First-principles data

Crystal	Symmetry	Functional	Remark	Result	measured
hcp Re	#194	vdW-DF3-opt2	-	G_iso 180 GPa; polycrystalline Young's modulus E 466 GPa; aggregate Poisson's ratio 0.295; elastic modulus C11 632 GPa; elastic modulus C12 277 GPa; elastic modulus C13 226 GPa	shear modulus 181 GPa (polycrystal, 298 K), Young's modulus 460 GPa (hcp, 293 K, in tension), Poisson's ratio 0.26 (hcp), C11 616 GPa (single crystal), C12 277 GPa (hexagonal, single crystal, 293 K, ultrasonic), C13 206 GPa (single crystal, 298 K)
orthorhombic I	-	HSE06	of the electrons alone, at long wavelengths	RI 2.44; optical birefringence 1.59	refractive index 3.34 (at 1800 nm)
monoclinic potassium copper gallium selenide (K₂CuGa₃Se₆)	#15	revTPSS	-	heat of formation -0.81 eV/atom	-
tetragonal thallium cadmium tin selenide (Tl₂CdSnSe₄)	#121	BLYP	-	theoretical electronic band gap 1.00 eV	band gap 1.32 eV (300 K, optical absorption)